Task: estimate the PBEsol+DMFT at 600 K with a fixed double counting, paramagnetic result for Cr6SbSe5 [P-62m].
Answer: DMFT gap in the paramagnetic phase 0.0 eV, maximum DMFT instantaneous local moment √⟨m_z²⟩ 4.08 μB and maximum persistent local moment μ_loc (one Cartesian component, paramagnetic DMFT) 3.94 μB

Q: What does r²SCAN+DMFT at 600 K, paramagnetic give for VBaO3 [P6_3/mmc] (double counting: following, bands: r2scan, kelvin: 600)?
A: The DMFT gap in the paramagnetic phase is 0.0 eV, the maximum persistent local moment μ_loc (one Cartesian component, paramagnetic DMFT) is 0.54 μB and the maximum DMFT instantaneous local moment √⟨m_z²⟩ is 1.57 μB.

Q: What does PBEsol+DMFT at 600 K with a fixed double counting, paramagnetic give for MnRe2B [Cmcm] (double counting: fixed, kelvin: 600)?
A: The DMFT gap in the paramagnetic phase is 0.0 eV, the DMFT mass renormalization is 1.50, the DMFT electronic specific heat coefficient per formula unit is 10.0 mJ/(mol K²), the maximum persistent local moment μ_loc (one Cartesian component, paramagnetic DMFT) is 0.70 μB and the maximum DMFT instantaneous local moment √⟨m_z²⟩ is 2.11 μB.

Task: estimate the r²SCAN+DMFT at 600 K with a fixed double counting, paramagnetic result for V4C [I4_1/amd].
Answer: DMFT gap in the paramagnetic phase 0.0 eV, DMFT mass renormalization 1.23, instantaneous local moment from dynamical mean-field theory 1.8 μB and local magnetic moment at long times in dynamical mean-field theory 0.11 μB

Task: estimate the PBEsol+DMFT at 600 K, paramagnetic result for V2Ti3N5 [P6_3/mmc] (double counting: following, bands: pbesol, kelvin: 600).
Answer: DMFT gap in the paramagnetic phase 0.0 eV

Q: What does PBEsol+DMFT at 600 K with a fixed double counting, paramagnetic give for Fe3Ge2Si [P6/mmm] (double counting: fixed, bands: pbesol, kelvin: 600)?
A: The DMFT gap in the paramagnetic phase is 0.0 eV, the DMFT mass renormalization is 2.77, the DMFT electronic specific heat coefficient per formula unit is 124.5 mJ/(mol K²), the maximum persistent local moment μ_loc (one Cartesian component, paramagnetic DMFT) is 1.09 μB and the maximum DMFT instantaneous local moment √⟨m_z²⟩ is 1.96 μB.

Task: estimate the PBEsol+DMFT at 600 K with U = 4.1 eV and a fixed double counting, paramagnetic result for Pd3Ni2 [I4/mmm] (u: 4.1, double counting: fixed, bands: pbesol, kelvin: 600).
Answer: DMFT gap in the paramagnetic phase 0.0 eV, DMFT mass renormalization 1.56, DMFT electronic specific heat coefficient per formula unit 58.3 mJ/(mol K²), maximum persistent local moment μ_loc (one Cartesian component, paramagnetic DMFT) 0.50 μB and maximum DMFT instantaneous local moment √⟨m_z²⟩ 1.12 μB

Task: estimate the r²SCAN+DMFT at 300 K with a fixed double counting, paramagnetic result for Rh4Co5Zr [P4/m] (double counting: fixed, bands: r2scan, kelvin: 300).
Answer: DMFT gap in the paramagnetic phase 0.0 eV, maximum persistent local moment μ_loc (one Cartesian component, paramagnetic DMFT) 0.56 μB and maximum DMFT instantaneous local moment √⟨m_z²⟩ 1.62 μB

As measured, PtMn3 (cubic L1_2, Pm-3m) has a band gap of 0 eV (metallic, no gap).
Task: estimate the r²SCAN+DMFT at 600 K with U = 4.2 eV, J = 0.55 eV and a fixed double counting, paramagnetic result for PtMn3 [P6_3/mmc] (u: 4.2, j: 0.55, double counting: fixed, bands: r2scan, kelvin: 600).
Answer: DMFT gap in the paramagnetic phase 0.0 eV, maximum persistent local moment μ_loc (one Cartesian component, paramagnetic DMFT) 0.59 μB and maximum DMFT instantaneous local moment √⟨m_z²⟩ 2.13 μB

When MnGe (P213) is measured, the band gap is 0 eV (a metal, no gap).
Q: What does r²SCAN+DMFT at 600 K with a fixed double counting, paramagnetic give for MnGe [P2_13] (double counting: fixed, bands: r2scan, kelvin: 600)?
A: The DMFT gap in the paramagnetic phase is 0.0 eV and the instantaneous local moment from dynamical mean-field theory is 2.64 μB.

Q: What does PBEsol+DMFT at 600 K with a fixed double counting, paramagnetic give for MoTi2Te4 [C2/m] (double counting: fixed, bands: pbesol, kelvin: 600)?
A: The DMFT gap in the paramagnetic phase is 0.0 eV, the maximum persistent local moment μ_loc (one Cartesian component, paramagnetic DMFT) is 1.35 μB and the maximum DMFT instantaneous local moment √⟨m_z²⟩ is 2.14 μB.

Q: What does r²SCAN+DMFT at 600 K with a fixed double counting, paramagnetic give for V2Nb3Te4 [C2/m] (double counting: fixed, bands: r2scan, kelvin: 600)?
A: The DMFT gap in the paramagnetic phase is 0.0 eV, the DMFT mass renormalization is 1.47, the DMFT electronic specific heat coefficient per formula unit is 21.8 mJ/(mol K²), the maximum persistent local moment μ_loc (one Cartesian component, paramagnetic DMFT) is 0.64 μB and the maximum DMFT instantaneous local moment √⟨m_z²⟩ is 2.00 μB.

Q: What does PBEsol+DMFT at 600 K with U = 4.5 eV and a fixed double counting, paramagnetic give for Sn2InV9 [P4_2/mmc] (u: 4.5, double counting: fixed, bands: pbesol, kelvin: 600)?
A: The DMFT gap in the paramagnetic phase is 0.0 eV, the DMFT mass renormalization is 1.53, the DMFT electronic specific heat coefficient per formula unit is 86.1 mJ/(mol K²), the maximum persistent local moment μ_loc (one Cartesian component, paramagnetic DMFT) is 0.60 μB and the maximum DMFT instantaneous local moment √⟨m_z²⟩ is 2.03 μB.

Task: estimate the PBEsol+DMFT at 600 K with a fixed double counting, paramagnetic result for Co11Cr4H15 [I4/m] (double counting: fixed, bands: pbesol, kelvin: 600).
Answer: DMFT gap in the paramagnetic phase 0.0 eV, DMFT mass renormalization 1.89, DMFT electronic specific heat coefficient per formula unit 144.6 mJ/(mol K²), maximum persistent local moment μ_loc (one Cartesian component, paramagnetic DMFT) 1.06 μB and maximum DMFT instantaneous local moment √⟨m_z²⟩ 2.31 μB

Task: estimate the PBEsol+DMFT at 600 K, paramagnetic result for Nb6CrO4 [I4mm] (double counting: following, bands: pbesol, kelvin: 600).
Answer: DMFT gap in the paramagnetic phase 0.0 eV, DMFT mass renormalization 1.22, DMFT electronic specific heat coefficient per formula unit 14.5 mJ/(mol K²), local magnetic moment at long times in dynamical mean-field theory 0.52 μB and instantaneous local moment from dynamical mean-field theory 2.11 μB

Task: estimate the PBEsol+DMFT at 600 K with a fixed double counting, paramagnetic result for Pd2Ni [P-3m1] (double counting: fixed, kelvin: 600).
Answer: DMFT gap in the paramagnetic phase 0.0 eV, DMFT mass renormalization 1.90, DMFT electronic specific heat coefficient per formula unit 32.0 mJ/(mol K²), maximum persistent local moment μ_loc (one Cartesian component, paramagnetic DMFT) 0.70 μB and maximum DMFT instantaneous local moment √⟨m_z²⟩ 1.08 μB